A (110) slab of cobalt blue (CoAl2O4) (a half-occupied layer of Al termination above O, from the bulk band edges) was studied in HSE06, where its ionization potential equals 6.69 eV.
A (10-11) slab of SrGe7P12 (R-3, rhombohedral) (Sr termination above Ge, from the bulk band edges) was studied in r²SCAN, where its ionization potential equals 3.76 eV.
A (110) slab of Ga7AlSb8 (F-43m, cubic) (Ga4Sb4 termination above Ga3AlSb4, from the bulk band edges) was studied in HSE06, where its ionization potential equals 4.85 eV.
Within HSE06, the (100) surface of LaSeCl (Pnma) (ending in Se over Cl, from the bulk band edges) is found to have an ionization potential of 7.06 eV.
The (010) surface of Rb2Ag(SCN)3 (P21/c) (ending in Rb over N, from the bulk band edges) was studied in HSE06, where its ionization potential equals 5.70 eV.
Within HSE06, a (010) slab of SrAl2S4 (Fddd, orthorhombic) (S termination above 2 Sr, from the bulk band edges) is found to have an ionization potential of 5.94 eV.
Within HSE06, a (011) slab of SrGe2O5 (C2/c, monoclinic) (O termination above O, O and SrO, from the bulk band edges) is found to have an ionization potential of 7.25 eV.
A (11-20) slab of BaSn3O4 (P-62c, hexagonal) (Sn termination above Sn and 2 O, from the bulk band edges) was studied in r²SCAN, where its ionization potential equals 5.25 eV.
A (10-1) slab of Ca2ScMoO6 (P21/c, monoclinic) (O termination above O and O, from the bulk band edges) was studied in HSE06, where its ionization potential equals 4.42 eV.
A (001) slab of AuSbTe (C2/c, monoclinic) (Te termination above Au, from the bulk band edges) was studied in r2SCAN+rVV10, where its ionization potential equals 5.41 eV.
A (10-11) slab of MgPdO3 (R3c, rhombohedral) (O termination above Pd, O and Mg, from the bulk band edges) was studied in r²SCAN, where its ionization potential equals 6.81 eV.
Within HSE06, a (0001) slab of rhombohedral Fe2(SO4)3 (Fe termination above 3 O, from the bulk band edges) is found to have an ionization potential of 10.32 eV.
Within HSE06, a (20-1) slab of Ag2In2TeS3 (C2, monoclinic) (S termination above In, from the bulk band edges) is found to have an ionization potential of 6.10 eV.
A (010) slab of Sc2Se3 (C2/c, monoclinic) (ScSe2 termination above Sc2Se2, from the bulk band edges) was studied in HSE06, where its ionization potential equals 5.71 eV.
Within r²SCAN, a (100) slab of ThNiSn (F-43m, cubic) (a half-occupied layer of Ni termination above ThSn, from the bulk band edges) is found to have an ionization potential of 4.07 eV.
Within HSE06, a (11-20) slab of GdAlO3 (R-3c, rhombohedral) (2 O termination above O, from the bulk band edges) is found to have an ionization potential of 7.75 eV.
Within r²SCAN, a (010) slab of α-PbO2-type ZnF2 (2 F termination above Zn, from the bulk band edges) is found to have an ionization potential of 8.37 eV.
A (001) slab of Ba2FeO3F (P4/nmm, tetragonal) (F termination above Ba, from the bulk band edges) was studied in r2SCAN+U, where its ionization potential equals 3.81 eV.
A (01-12) slab of rhombohedral FeF3 (R-3c, rhombohedral) (a half-occupied layer of F termination above F and Fe, from the bulk band edges) was studied in HSE06, where its ionization potential equals 11.78 eV.
A (001) slab of AlTa2O6 (P42/mnm, tetragonal) (a half-occupied layer of AlO2 termination above TaO2, from the bulk band edges) was studied in HSE06, where its ionization potential equals 3.93 eV.
The (11-20) surface of Sr2Zn2Sb2O (P63/mmc) (ending in Sr2Zn2Sb2O over Sr2Zn2Sb2O, from the bulk band edges) was studied in r²SCAN, where its ionization potential equals 3.74 eV.
Within HSE06, a (012) slab of C7H6NNaO3S2 (P212121, orthorhombic) (H termination above H, H and NaHOS, from the bulk band edges) is found to have an ionization potential of 6.25 eV.
A (100) slab of Zn4B6O12S (I-43m, cubic) (a half-occupied layer of B termination above 2 Zn, from the bulk band edges) was studied in r²SCAN, where its ionization potential equals 8.06 eV.
The (10-10) surface of LaF3 (P63/mmc) (ending in half a plane of F over LaF2, from the bulk band edges) was studied in r²SCAN, where its ionization potential equals 8.58 eV. Experiment gives LaF3 (P-3c1) an ionisation energy of 11.7 eV (film, ultraviolet photoemission threshold).